Within DFT-r2SCAN, MgIn2O4 in P4122 is found to have a V/N of 12.5 Å³/atom. the copper germanide Cu8Ge3 in #12 was studied in r²SCAN+rVV10, where its V/N equals 12.4 Å³/atom. Within r²SCAN+rVV10, Ge5Te6 in #12 is found to have a V/N of 26.9 Å³/atom. Within DFT-r2SCAN, the Fe-Ga-Al compound Fe3GaAl2 in #123 is found to have a V/N of 12.8 Å³/atom. Within DFT-r2SCAN, B2 AuCd in Pm-3m is found to have a V/N of 18.8 Å³/atom. Experiment gives it a volume of 18.30 Å³/atom (diffraction). Cd2GeO4 in #62 was studied in DFT-r2SCAN, where its V/N equals 16.3 Å³/atom. the lead tungsten oxide Pb2WO5 in #12 was studied in r²SCAN+rVV10, where its V/N equals 17.1 Å³/atom. the gallium carbide Ga4C3 in #166 was studied in DFT-r2SCAN, where its V/N equals 12.3 Å³/atom.